{"compound": "La2Ga3Sn3", "space_group": "Pmmm", "method": "r2SCAN meta-GGA", "formation energy [eV atom⁻¹]": -0.5}
{"compound": "Al2GeO5", "space_group": "Cmcm", "method": "r2SCAN meta-GGA", "atomic volume [Å^3/atom]": 10}
{"compound": "Sr4Ti3O10", "space_group": "I4/mmm", "system": "Si at an interstitial site", "method": "r2SCAN meta-GGA", "remark": "may include the filling of a band", "binding energy of a single interstitial Si atom [eV]": -4.30}
{"compound": "Er2AsCl2", "space_group": "P-3m1", "method": "r2SCAN+rVV10", "shear modulus G [GPa]": 22, "E-modulus [GPa]": 54}
{"compound": "HgBeS2", "space_group": "I-42d", "method": "r2SCAN meta-GGA", "ion-clamped dielectric constant (r²SCAN)": 6.67}
{"compound": "BiInSe2", "space_group": "C2/m", "method": "r2SCAN+rVV10", "bulk modulus K [GPa]": 40}
{"compound": "L10 CoPt", "method": "r2SCAN meta-GGA", "magnetic moment [Bohr magnetons per atom]": 1.2, "measured": "net moment = 1.2 μB/atom"}
{"compound": "BaPtGa", "space_group": "P2_13", "method": "r2SCAN meta-GGA", "formation energy [eV atom⁻¹]": -0.9}
{"compound": "Mn2RuSi", "space_group": "I-4m2", "method": "r2SCAN meta-GGA", "shear modulus G [GPa]": 79, "E-modulus [GPa]": 204}
{"compound": "VIr2", "space_group": "I4_1/amd", "system": "(112) face", "method": "r2SCAN meta-GGA", "E_surf [J m⁻²]": 2.9}
{"compound": "SrZn7O8", "space_group": "P3m1", "method": "HSE06 hybrid DFT", "calculated bandgap energy [eV]": 2.7}
{"compound": "Tb2PdAg", "space_group": "P4/mmm", "system": "(102) face", "method": "r2SCAN meta-GGA", "work function φ [eV]": 3.2}
{"compound": "ZrAu3", "space_group": "Pmmn", "system": "(001) surface", "method": "r2SCAN meta-GGA", "E_surf [J m⁻²]": 1.3}
{"compound": "fluorite-type cobalt disilicide", "system": "isolated Pb impurity", "method": "r2SCAN meta-GGA", "ΔH_sol(Pb) [eV]": 3.16, "dissolution energy of lead at saturation [eV]": 3.16, "volume change per Pb solute atom [Å^3]": 13.9, "E_bind(Pb–vac) [eV]": 1.19}
{"compound": "GdCo2Ni2B", "space_group": "Cmm2", "system": "(001) face", "method": "RPBE", "remark": "on the GdNi2 side of (001), next to Gd and Ni", "dissociation barrier of adsorbed N2 (RPBE) [eV]": 2.01, "dissociative adsorption barrier of gas-phase N2 (RPBE) [eV]": 1.45, "transition-state energy ETS for dissociative adsorption of N2 with the RPBE functional [eV]": 1.448}
{"compound": "LaIrIn5", "space_group": "P4/mmm", "method": "r2SCAN meta-GGA", "calculated bandgap energy [eV]": 0.0}
{"compound": "La16Al13", "space_group": "P-62m", "method": "r2SCAN meta-GGA", "crystallographic density Dx [g/cm3]": 5.21, "formation energy ΔEcp relative to the most competing phases [meV per atom]": 5, "cohesive energy of the solid [eV atom⁻¹]": 4.20, "total DOS at the Fermi energy [per eV per atom]": 0.71}
{"compound": "zinc-blende InP", "space_group": "F-43m", "method": "r2SCAN meta-GGA", "ion-clamped dielectric constant (r²SCAN)": 9.72, "measured": "electronic permittivity = 9.6 (300 K)"}
{"compound": "AgSn2As3", "space_group": "Imm2", "system": "spin polarisation off", "method": "r2SCAN+rVV10", "crystallographic density Dx [g/cm3]": 5.76, "cohesive energy of the solid [eV atom⁻¹]": 3.24, "total DOS at the Fermi energy [per eV per atom]": 0.09}
{"compound": "TlPdSe", "space_group": "Pnma", "method": "r2SCAN meta-GGA", "atomic volume [Å^3/atom]": 27}
{"compound": "Pu2Pt3", "space_group": "Cmce", "method": "r2SCAN meta-GGA", "maximum on-site magnetic moment [μ_B]": 4.82, "μ0M [T]": 0.00, "magnitude of the spin polarization at the Fermi level [%]": 0.00, "energy gain of the FM state over the most stable alternative spin configuration [meV per magnetic atom]": -8}
{"compound": "MgPdAl", "space_group": "P6_3/mmc", "method": "r2SCAN meta-GGA", "atomic volume [Å^3/atom]": 16}
{"compound": "cadmium orthovanadate", "space_group": "Pmc2_1", "method": "the study of doping limits (r2SCAN, against HSE06's band edges)", "n-type doping limit below the CBM [eV]": 0.71, "p-type Fermi-level pinning energy above the valence-band maximum [eV]": 2.43}
{"compound": "Fe5Co4Ge", "space_group": "C2/m", "system": "(010) surface, slab: large", "method": "r2SCAN meta-GGA", "Ead of O using r²SCAN [eV]": -0.973}